Calculations on Pb2ZrTiO6 (space group P4/mmm) with PET-OMat-S (machine-learned potential) yield a volume of 13.6 Å³/atom.

Calculations on Mg4CuO5 (space group I4/m) with r²SCAN yield a volume of 9.3 Å³/atom.

With PET-MAD-S 1.6 (machine-learned potential), we obtain for Cd2SeTe (space group P-4m2) a volume of 32.0 Å³/atom.

With GGA-PBE, we obtain for PbZnSeTe (space group R3m) a volume of 29.6 Å³/atom.

With GGA-PBE, we obtain for B2 RuTi (space group Pm-3m) a volume of 14.7 Å³/atom. Experimentally, RuTi (Pm-3m) has a volume of 14.47 Å³/atom (diffraction).

With GGA-PBE, we obtain for thiospinel FeCr2S4 (remark: not the ground state) a volume of 17.8 Å³/atom. As measured, it has a volume of 17.85 Å³/atom (diffraction).

Calculations on BaAl2ZrO6 (space group Imm2) with MACE-MPA-0 (machine-learned potential) yield a volume of 11.3 Å³/atom.

Calculations on bcc Li (body-centred cubic before optimization) with r²SCAN yield a volume of 21.2 Å³/atom. Experimentally, it has a volume of 21.61 Å³/atom (293 K, diffraction).

With MACE-MPA-0 (machine-learned potential), we obtain for FeMnCdPb (space group P4mm) (under 3 GPa pressure) a volume of 17.8 Å³/atom.

With PET-OMAD-S (machine-learned potential), we obtain for GaAl2Sb3 (space group P3m1) (-1.2% [0001] uniaxial strain) a volume of 28.7 Å³/atom.

With GGA-PBEsol, we obtain for Hf2SnSiO8 (space group P-1) (+1% biaxial strain in the (010) plane) a volume of 11.2 Å³/atom.

Calculations on PdNi7Ge4Si4 (space group Pm) with r²SCAN yield a volume of 13.0 Å³/atom.

Calculations on tetragonal ZrO2 with GGA-PBEsol yield a volume of 11.1 Å³/atom. In experiments on it, the volume is 11.16 Å³/atom (diffraction).

Calculations on β-Sb2Te3 (under 2 GPa pressure) with PBE+D3(BJ) yield a volume of 29.3 Å³/atom. When Sb2Te3 (R-3m) at ambient pressure is measured, the volume is 31.97 Å³/atom (302 K, diffraction).

Calculations on As2S3 (space group C2/m) with rVV10 yield a volume of 22.3 Å³/atom. In the lab, As2S3 (P21/c) shows a volume of 23.14 Å³/atom (diffraction).

With SevenNet-0 (machine-learned potential), we obtain for TaW3Mo3 (space group Cm) (+1% biaxial strain parallel to (001)) a volume of 16.5 Å³/atom.